Calculated properties

Within LDA, LaCuSi3 (I4mm) is found to have a mean atomic volume of 16.9 Å³ per atom.

NbFeSb half-Heusler was studied in PBE, where its mean atomic volume equals 17.6 Å³ per atom.

Cs2TeSe2S2 (C2/m) was studied in r2SCAN+rVV10, where its mean atomic volume equals 33.3 Å³ per atom.

MgZrN2 (I41/amd) was studied in r2SCAN+rVV10, where its mean atomic volume equals 11.4 Å³ per atom.

Within r²SCAN, Ti2CdC MAX phase is found to have a mean atomic volume of 14.9 Å³ per atom.

Within r²SCAN, CaPtH2 (P4/mmm) is found to have a mean atomic volume of 12.0 Å³ per atom.

Within LDA, CuScOSe (P4/nmm) is found to have a mean atomic volume of 13.9 Å³ per atom.

GaBF4 (Pbcn) was studied in r2SCAN+rVV10, where its mean atomic volume equals 13.7 Å³ per atom.

Sr2BiTaO6 (P21/c) was studied in r²SCAN, where its mean atomic volume equals 14.7 Å³ per atom.

RbSc4Se5 (R3m) was studied in r2SCAN+rVV10, where its mean atomic volume equals 22.8 Å³ per atom.

Within r2SCAN+rVV10, tetragonal CsAuCl3 perovskite (I4/mmm) is found to have a mean atomic volume of 29.1 Å³ per atom. When it is measured, the volume is 30.49 Å³/atom (diffraction).

Within r2SCAN+rVV10, LaTiOS2 (Pnma) is found to have a mean atomic volume of 18.0 Å³ per atom.

As2TeS2 (P21/c) was studied in r2SCAN+rVV10, where its mean atomic volume equals 25.9 Å³ per atom.

Within r²SCAN, MnPtAs4 (P2/m) is found to have a mean atomic volume of 18.7 Å³ per atom.

Within r2SCAN+rVV10, CsNaPdP2 (C2/m) is found to have a mean atomic volume of 30.9 Å³ per atom.

LuIr2Si2 (P4/nmm) was studied in r²SCAN, where its mean atomic volume equals 16.2 Å³ per atom.

Rb2SnF6 (P-3m1) was studied in r²SCAN, where its mean atomic volume equals 16.8 Å³ per atom.

PbCdF6 (R-3) was studied in r²SCAN, where its mean atomic volume equals 15.6 Å³ per atom.

Within r²SCAN, NbSb (P63/mmc) is found to have a mean atomic volume of 21.2 Å³ per atom.

Within r²SCAN, KBa4Zn2Al3Bi (P-6m2) is found to have a mean atomic volume of 32.0 Å³ per atom.

Within r²SCAN, Sr3ReN4 (Fmm2) is found to have a mean atomic volume of 17.1 Å³ per atom.

Within r2SCAN+rVV10, Ca4In2N (Cmmm) is found to have a mean atomic volume of 24.5 Å³ per atom.

La2CuSi3 (P-6m2) was studied in r²SCAN, where its mean atomic volume equals 21.5 Å³ per atom.

Within r2SCAN+rVV10, GaSn2Br5 (P21/c) is found to have a mean atomic volume of 31.8 Å³ per atom.

Within r2SCAN+rVV10, TlICl (I4/mmm) is found to have a mean atomic volume of 35.7 Å³ per atom.

TiB2 (I41/amd) was studied in r²SCAN, where its mean atomic volume equals 8.4 Å³ per atom. In experiments on TiB2 (P6/mmm), the volume is 8.59 Å³/atom (diffraction).

Na2LiGa3Te6 (I-42d) was studied in r2SCAN+rVV10, where its mean atomic volume equals 32.2 Å³ per atom.

Within r2SCAN+rVV10, antiperovskite Sc3SnC is found to have a mean atomic volume of 18.4 Å³ per atom.

Within r²SCAN, Sc2(CN2)3 (P6322) is found to have a mean atomic volume of 13.4 Å³ per atom.

Ca2Pd2In (C2/c) was studied in r²SCAN, where its mean atomic volume equals 23.0 Å³ per atom.

Within r²SCAN, SrGa2Sn2 (I4/mmm) is found to have a mean atomic volume of 26.7 Å³ per atom.

Within r²SCAN, MgPtRh2O6 (Cmmm) is found to have a mean atomic volume of 11.0 Å³ per atom.